Calculated properties

[PBEsol] VWN2 [Imm2, orthorhombic]: volume = 9 Å³ per atom
[PBE] monoclinic Fe3Se4 [C2/m]: volume = 16 Å³ per atom [experiment: volume = 17.70 Å³/atom (diffraction)]
[LDA] Cu2AgTaS2Te2 [P2]: volume = 23 Å³ per atom
[PET-OMat-S (machine-learned potential)] Na4AgCl5 [Immm]: volume = 23 Å³ per atom